LaF3 (P63cm): calculated and measured properties

Volume. Calculations give 13.67 Å³/atom with DFT (r2SCAN). Experiment gives 13.62 Å³/atom (diffraction).